First-principles data

With GGA-PBEsol, we obtain for CdCN2 (space group R-3m) (+0.75% uniaxial strain along [11-20]) an average volume per atom of 13.1 Å³ per atom. As measured, unstrained CdCN2 (R-3m) has a volume of 13.10 Å³/atom (diffraction).
Calculations on Mg2RuGa3 intermetallic (space group R-3m, No. 166) (under biaxial strain of -2% in the (0001) plane) with SevenNet-l3i5 (machine-learned potential) yield an average volume per atom of 16.4 Å³ per atom.
With SevenNet-0 (machine-learned potential), we obtain for LuTaN2 (space group P63/mmc) an average volume per atom of 11.7 Å³ per atom.
With HSE, we obtain for AgBSe2 (space group C2/m, No. 12) an average volume per atom of 20.7 Å³ per atom.